MACE-MPA-0 (machine-learned potential) gives AsCu2Mn2Sb [P4mm, tetragonal] (under uniaxial strain of +2.4% in the [001] direction, other dimensions fixed) (remark: not the ground state) an E(ε) − E(0) of 3.111 meV/atom and a uniaxial normal stress (compression negative) of 2.523 GPa.
GGA-PBE gives Co2Dy2Li [P4/mbm, tetragonal] a V/N of 19 Å3/atom.
PBEsol+SOC gives a sheet of Re2S3Se (remark: doubtful) a WF of 4.4 eV.
PBE+D3(BJ) gives Bi-2212 (Bi2CaCu2O8Sr2) [I4/mmm, tetragonal] (remark: doubtful) a density of states within about 0.4 eV of the Fermi energy of 0.165 states/eV per atom.
GGA-PBEsol predicts that a sheet of WMoS4 (+2% biaxial strain in its plane) has an electron affinity of 4.3 eV.
SevenNet-l3i5 (machine-learned potential) predicts that AsBaY [I4/mmm, tetragonal] has an E_f of -0.7 eV atom⁻¹.
GGA-PBE predicts that HoFe10Si2 [Immm] has an E_f of -0.3 eV atom⁻¹.
PBEsol+D3 predicts that ClHg2I [I4mm, tetragonal] has a m_e* of 0.33 m0.
GGA-PBEsol gives BN2Sc [P3m1, trigonal] (under 5 GPa) a V/N of 10 Å3/atom.
GGA-PBE gives Sr2RhO4 [I4/mmm] (at 6 GPa) a density of states within about 0.2 eV of the Fermi energy of 0.429 states/eV per atom, an electron spin polarization in an energy window around E_F of -39.30 % and a maximum local spin moment of 0.634 μ_B.
PBE+D3(BJ) predicts that copper antimony disulphide (CuSbS2) [R-3m, rhombohedral] has a calculated E_gap of 0.0 eV. Measurements on CuSbS2 (Pnma) find an optical gap of 1.5 eV (surface oxidised to antimony oxide, optical measurements).
optB88-vdW predicts that corundum-type lutetium sesquisulfide (uniaxial [11-20] strain of +2%) has a calculated E_gap of 2.2 eV. Experimentally, unstrained Lu2S3 (R-3c) has a band gap of 3.2 eV.
GGA-PBEsol predicts that perovskite potassium trifluoromagnesate [Pm-3m, cubic] (uniaxial [110] strain of -1.5%) has a calculated density of 3.185 g/cm3, a ⟨d_NN⟩ of 2.144 Å, a minimum first-shell distance around K of 2.775 Å, a maximum first-shell bond length around potassium of 2.829 Å and an average strain perpendicular to the loading direction of 0.367 %. As measured, unstrained KMgF3 (perovskite, Pm-3m) has a density of 3.15 g/cm³ (single crystal, 293 K, bulk density).
GGA-PBEsol predicts that AgIn [Imma, orthorhombic] has a V/N of 20 Å3/atom.
r2SCAN+rVV10 predicts that dirubidium telluride (Rb2Te) [P63/mmc, hexagonal] (using the K2Te cell parameters) has a calculated lowest direct bandgap of 2.461 eV.
SevenNet-l3i5 (machine-learned potential) predicts that Co2FeNi [I4/mmm, tetragonal] has an arithmetic mean of the Voigt and Reuss shear moduli of 95.37 GPa, a modulus of elasticity (Hill average) of 247.7 GPa, an elastic constant C11 of 261.5 GPa, an elastic constant C12 of 200.2 GPa, an elastic constant C13 of 152.3 GPa and an elastic constant C33 of 312.8 GPa.